We ran r2SCAN with HSE06 band edges on Al on Be's site in BeSiAsP in Cc and found that its (0/+) CTL above the VBM is 1.67 eV and its (0/+) CTL below the CBM is 0.04 eV. We ran r2SCAN with HSE06 band edges on indium on the magnesium site (In_Mg) in spinel magnesium indium sulfide and found that its (-/+) CTL above the VBM is 2.53 eV and its (-/+) CTL below the CBM is 0.22 eV. We ran r²SCAN on yttrium oxycyanamide(10-10) surface in P-3m1, trigonal (terminated by half a plane of CN2, with YO beneath) and found that its C surface-atom displacement along the outward normal, referenced to the slab center is -0.26 Å. We ran r2SCAN+rVV10 with HSE06 band edges on cadmium on the zinc site (Cd_Zn) in ordered Mg0.25Cd0.5Zn0.25Se in I-4, tetragonal (under the most favorable growth conditions for the defect) and found that its energy of defect formation with the Fermi level at the gap centre is 0.04 eV. When a fluorine monovacancy (V_F) in arsenic pentafluoride in I4/m, tetragonal is calculated with DD-RSH-CAM (remark: By its imaginary polar vibration the perfect crystal would distort at 0 K, and these numbers are for the undistorted form), the (-/+) CTL above the VBM is 7.62 eV and the (-/+) CTL below the CBM is 3.81 eV. We ran PBE0 on an oxygen divacancy (V_O–V_O) in periclase (magnesium oxide) and found that its pair binding energy for (V_O-V_O)•••• from V_O•• + V_O•• (positive = bound) is -1.42 eV, its pair binding energy for (V_O-V_O)••• from V_O• + V_O•• (positive = bound) is -0.53 eV, its pair binding energy for (V_O-V_O)•• from V_O• + V_O• (positive = bound) is -0.31 eV, its pair binding energy for (V_O-V_O)• from V_O× + V_O• (positive = bound) is 0.36 eV and its pair binding energy for (V_O-V_O)× from V_O× + V_O× (positive = bound) is 0.11 eV. When a potassium atom occupying a barium lattice site (K_Ba) in BaSr2O3 in Immm, orthorhombic is calculated with r2SCAN with HSE06 band edges (remark: further charges may be stable), the (-/0) CTL above the VBM is 0.62 eV and the (-/0) CTL below the CBM is 3.30 eV. We ran r2SCAN with HSE06 band edges on an aluminum monovacancy (V_Al) in Al17O21N3 in P1, triclinic (1a site at (0.0, 1.0, 0.51)) (remark: further charges may be stable) and found that its number of unpaired electrons (q = -2) is 1 and its number of unpaired electrons (q = -3) is 0.00. We ran HSE06 on the phosphorus–phosphorus complex (P_Si–P_Si) in hafnium silicate in I41/amd, tetragonal and found that its metastable (2-/-) CTL above the VBM is 5.59 eV, its metastable (2-/-) CTL below the CBM is 1.65 eV, its metastable (3-/2-) CTL above the VBM is 6.72 eV and its metastable (3-/2-) CTL below the CBM is 0.52 eV. When a fluorine atom occupying a sulfur lattice site (F_S) in germanium disulfide in P42/nmc, tetragonal (under the most favorable growth conditions for the defect) is calculated with r2SCAN+rVV10 with HSE06 band edges, the energy of defect formation with the Fermi level at the gap centre is 1.09 eV. We ran HSE06 on a vacancy of O next to interstitial H in wurtzite BeO in P63mc (remark: the atom fills the vacancy) and found that its pair binding energy for (V_O-H_i)• from V_O× + H_i• (positive = bound) is 3.86 eV. When the oxygen–tellurium complex (O_As–Te_As) in cubic gallium arsenide is calculated with HSE06, the pair binding energy for EF at the VBM (positive = bound) is -0.14 eV. We ran r²SCAN on the (100) surface of Zn8Se7S in F-43m (ending in half a plane of Zn over Se3S, from the bulk band edges) and found that its CBM depth below vacuum is 3.72 eV. When stannite CuZn2GaSe4 in I-42m, tetragonal is calculated with r²SCAN, the ΔEf is -0.71 eV/atom. We ran r²SCAN on HoRu2SiC in Cmcm, orthorhombic and found that its shortest Ru–C distance is 1.85 Å, its shortest Ru–Si distance is 2.45 Å and its shortest Ho–C distance is 2.64 Å. When the (103) surface of ScZrTi2As2 in I4mm (ending in As over Zr) is calculated with r²SCAN, the electron work function is 3.96 eV. We ran r2SCAN with HSE06 band edges on a potassium monovacancy (V_K) in K3ErSi3O8(OH)2 in Pnma, orthorhombic (Wyckoff 8d, x = 0.14, y = 0.02, z = 0.41) (remark: further charges may be stable) and found that its ZPL of the conduction-band-to-defect transition (initial charge state 0) is 4.81 eV, its lattice relaxation energy for electron capture by the 0 charge state is 1.57 eV, its avg. phonon energy (e⁻ capture at q = 0) is 81 meV, its classical electron capture barrier ΔEb (initial charge 0) is 1.67 eV, its emission peak energy for radiative electron capture in charge state 0 is 3.24 eV and its PL FWHM (300 K, electron capture, initial charge 0) is 0.87 eV. When the (101) surface of GeV4Se8 in I-4m2 (ending in V over 2 Se and, on the other side, ending in Ge over 4 Se) is calculated with r²SCAN, the surface energy γ̄ (mean of top and bottom surfaces) is 0.60 J/m2 and the average tensile surface stress (τ11 + τ22)/2 is 0.6 N/m. When NiAs-type cobalt(II) selenide is calculated with r²SCAN, the volume per atom is 15.7 Å³ per atom. In the lab, CoSe (P63/mmc) shows a volume of 15.12 Å³/atom (diffraction). When Ba2GeSb4S10(001) surface in P42/mbc, tetragonal (terminated by 2 S, with Ba2Ge beneath, from the bulk band edges) is calculated with r2SCAN+rVV10, the CBM depth below vacuum is 4.31 eV. When the tin self-interstitial (Sn_i) in SrCaSn in Pnma, orthorhombic is calculated with r2SCAN with HSE06 band edges, the (2-/-) CTL above the VBM is 0.66 eV and the (2-/-) CTL below the CBM is 0.01 eV. When the (101) surface of VMoO5 in P4/n (ending in half a plane of O over O, half a plane of O and Mo) is calculated with r2SCAN+rVV10, the energy of occupied surface states above the valence band maximum is 0.25 eV and the directionally averaged tensile surface stress is 0.7 N/m. When ordered Mg0.5Hg0.25Zn0.25Se(102) surface in I-42m, tetragonal (Mg2HgZnSe4-terminated, with Mg2HgZnSe4 beneath, from the bulk band edges) is calculated with HSE06, the CBM depth below vacuum is 4.35 eV. We ran r2SCAN+rVV10 with HSE06 band edges on a strontium atom occupying a silver lattice site (Sr_Ag) in BaAg2GeSe4 in I222, orthorhombic (under the most favorable growth conditions for the defect) (remark: further charges may be stable) and found that its energy of defect formation with the Fermi level at the gap centre is 1.60 eV.